{"formula": "cubic AgW3", "sg": "#221", "xc": "r2SCAN", "density of states within about 0.2 eV of the Fermi level [states/eV per atom]": 0.503, "mean Fermi velocity [10⁵ m/s]": 6.756}
{"formula": "half-Heusler BiNiMg", "sg": "#216", "xc": "r2SCAN", "density of states within about 0.2 eV of the Fermi level [states/eV per atom]": 0.468, "mean Fermi velocity [10⁵ m/s]": 7.051}
{"formula": "fluorite-type platinum dialuminide", "case": "biaxial ε∥ = +1.5%, (110) plane", "xc": "PBEsol", "density of states within about 0.2 eV of the Fermi level [states/eV per atom]": 0.395, "mean Fermi velocity [10⁵ m/s]": 9.800, "Drude plasma energy (mean over directions) [eV]": 7.963, "resistivity times mean free path, ρλ (mean over directions) [10⁻¹⁶ Ω m²]": 8.182, "mean in-plane stress, positive in tension [GPa]": 2.337}
{"formula": "RuCoSi2", "sg": "P4/mmm", "xc": "LDA", "density of states within about 0.2 eV of the Fermi level [states/eV per atom]": 0.444, "mean Fermi velocity [10⁵ m/s]": 3.950, "shear modulus (Hill average) [GPa]": 90.24, "Young's modulus (Hill average) [GPa]": 243.2, "elastic constant C11 [GPa]": 404.6, "elastic constant C12 [GPa]": 213.9}
{"formula": "cubic zirconium carbide", "xc": "PW91", "density of states within about 0.2 eV of the Fermi level [states/eV per atom]": 0.151, "mean Fermi velocity [10⁵ m/s]": 5.620}
{"formula": "WTiC2", "sg": "Pmm2", "xc": "r2SCAN", "density of states within about 0.2 eV of the Fermi level [states/eV per atom]": 0.697, "mean Fermi velocity [10⁵ m/s]": 2.834, "shear modulus (Hill average) [GPa]": 134.5, "Young's modulus (Hill average) [GPa]": 348.4, "Drude plasma energy (mean over directions) [eV]": 4.285, "resistivity times mean free path, ρλ (mean over directions) [10⁻¹⁶ Ω m²]": 9.737}
{"formula": "trigonal WSi3C4", "sg": "#156", "xc": "GFN1-xTB (tight binding)", "density of states within about 0.2 eV of the Fermi level [states/eV per atom]": 0.248}
{"formula": "ScNi2Al", "sg": "Fm-3m", "xc": "r2SCAN", "density of states within about 0.2 eV of the Fermi level [states/eV per atom]": 0.547, "mean Fermi velocity [10⁵ m/s]": 5.172}
{"formula": "nickeline (nickel arsenide)", "sg": "#194", "xc": "PBE", "density of states within about 0.2 eV of the Fermi level [states/eV per atom]": 0.581, "mean Fermi velocity [10⁵ m/s]": 5.667}
{"formula": "merenskyite (palladium ditelluride)", "case": "at a pressure of 2 GPa", "xc": "r2SCAN", "density of states within about 0.2 eV of the Fermi level [states/eV per atom]": 0.464, "mean Fermi velocity [10⁵ m/s]": 6.818, "Drude plasma energy (mean over directions) [eV]": 5.667, "Drude plasma energy (in the basal plane) [eV]": 5.822, "Drude plasma energy (along c) [eV]": 5.342, "resistivity times mean free path, ρλ (mean over directions) [10⁻¹⁶ Ω m²]": 13.29, "lab value": "PdTe2 (P-3m1) at ambient pressure: plasma energy 4.5 eV (in the basal plane, 10 K, infrared reflectivity); PdTe2 (P-3m1): plasma energy 4.5 eV (roughly, in the basal plane, at a low temperature, from the optical conductivity's spectral weight, on a single crystal)"}
{"formula": "tetragonal Al2CuIr", "sg": "#123", "xc": "PBEsol", "density of states within about 0.2 eV of the Fermi level [states/eV per atom]": 0.369, "mean Fermi velocity [10⁵ m/s]": 6.892, "shear modulus (Hill average) [GPa]": 45.50, "Young's modulus (Hill average) [GPa]": 126.3, "elastic constant C11 [GPa]": 307.4, "elastic constant C12 [GPa]": 82.44}
{"formula": "TiAg2Al", "sg": "P4mm", "case": "on the lattice of TiCu2Al", "xc": "PBEsol", "density of states within about 0.2 eV of the Fermi level [states/eV per atom]": 0.574, "mean Fermi velocity [10⁵ m/s]": 4.088, "Drude plasma energy (mean over directions) [eV]": 4.914, "Drude plasma energy (in the basal plane) [eV]": 4.997, "Drude plasma energy (along c) [eV]": 4.743, "resistivity times mean free path, ρλ (mean over directions) [10⁻¹⁶ Ω m²]": 9.997}
{"formula": "hexagonal aluminum diboride", "sg": "#191", "xc": "r2SCAN", "density of states within about 0.2 eV of the Fermi level [states/eV per atom]": 0.116, "Drude plasma energy (mean over directions) [eV]": 9.157, "Drude plasma energy (in the basal plane) [eV]": 8.396, "Drude plasma energy (along c) [eV]": 10.51, "resistivity times mean free path, ρλ (mean over directions) [10⁻¹⁶ Ω m²]": 9.212, "resistivity times mean free path, ρλ (in the basal plane) [10⁻¹⁶ Ω m²]": 11.28}
{"formula": "D022 titanium trialuminide", "case": "at a pressure of 1.5 GPa", "xc": "r2SCAN", "density of states within about 0.2 eV of the Fermi level [states/eV per atom]": 0.400, "mean Fermi velocity [10⁵ m/s]": 5.019}
{"formula": "cubic Pt3Li", "sg": "#221", "xc": "PBEsol", "density of states within about 0.2 eV of the Fermi level [states/eV per atom]": 0.592, "mean Fermi velocity [10⁵ m/s]": 5.103, "shear modulus (Hill average) [GPa]": 98.54, "Young's modulus (Hill average) [GPa]": 256.3, "elastic constant C11 [GPa]": 304.0, "elastic constant C12 [GPa]": 168.8}
{"formula": "Mo2ZrCN2", "sg": "P3m1", "xc": "PBEsol", "density of states within about 0.2 eV of the Fermi level [states/eV per atom]": 0.489, "shear modulus (Hill average) [GPa]": 115.1, "Young's modulus (Hill average) [GPa]": 307.1, "elastic constant C11 [GPa]": 493.2, "elastic constant C12 [GPa]": 195.8, "elastic constant C13 [GPa]": 241.7}
{"formula": "B2 GaCo", "xc": "LDA", "density of states within about 0.2 eV of the Fermi level [states/eV per atom]": 0.600, "mean Fermi velocity [10⁵ m/s]": 2.807, "shear modulus (Hill average) [GPa]": 75.21, "Young's modulus (Hill average) [GPa]": 202.3, "elastic constant C11 [GPa]": 262.9, "elastic constant C12 [GPa]": 195.2}
{"formula": "HfZrTiN3", "sg": "I4mm", "xc": "r2SCAN", "density of states within about 0.2 eV of the Fermi level [states/eV per atom]": 0.334, "Drude plasma energy (mean over directions) [eV]": 6.807, "Drude plasma energy (in the basal plane) [eV]": 7.856, "Drude plasma energy (along c) [eV]": 3.950, "resistivity times mean free path, ρλ (mean over directions) [10⁻¹⁶ Ω m²]": 8.331, "resistivity times mean free path, ρλ (in the basal plane) [10⁻¹⁶ Ω m²]": 6.492}
{"formula": "AuAg2Cd", "sg": "P-3m1", "xc": "PBEsol+SOC", "density of states within about 0.2 eV of the Fermi level [states/eV per atom]": 0.286, "mean Fermi velocity [10⁵ m/s]": 11.21}
{"formula": "tetragonal VTi2CN2", "sg": "#107", "xc": "PBEsol", "density of states within about 0.2 eV of the Fermi level [states/eV per atom]": 0.436, "shear modulus (Hill average) [GPa]": 204.7, "Young's modulus (Hill average) [GPa]": 500.5, "elastic constant C11 [GPa]": 562.0, "elastic constant C12 [GPa]": 225.6, "elastic constant C13 [GPa]": 124.8}
{"formula": "HfTaCu2", "sg": "P-6m2", "case": "on the lattice of TiTaCu2", "xc": "WC", "density of states within about 0.2 eV of the Fermi level [states/eV per atom]": 0.690, "mean Fermi velocity [10⁵ m/s]": 3.389}
{"formula": "hexagonal MoNbTaP3", "sg": "#174", "xc": "PBEsol", "density of states within about 0.2 eV of the Fermi level [states/eV per atom]": 0.421, "shear modulus (Hill average) [GPa]": 133.1, "Young's modulus (Hill average) [GPa]": 331.2, "elastic constant C11 [GPa]": 316.9, "elastic constant C12 [GPa]": 116.3, "elastic constant C13 [GPa]": 172.4}
{"formula": "B1 scandium nitride", "xc": "PBEsol", "density of states within about 0.2 eV of the Fermi level [states/eV per atom]": 0.031, "shear modulus (Hill average) [GPa]": 166.4, "Young's modulus (Hill average) [GPa]": 396.4, "elastic constant C11 [GPa]": 429.4, "elastic constant C12 [GPa]": 106.4, "elastic constant C44 [GPa]": 169.7}
{"formula": "L10 AuCu", "sg": "P4/mmm", "case": "at 6 GPa", "xc": "r2SCAN", "density of states within about 0.2 eV of the Fermi level [states/eV per atom]": 0.286, "mean Fermi velocity [10⁵ m/s]": 11.72}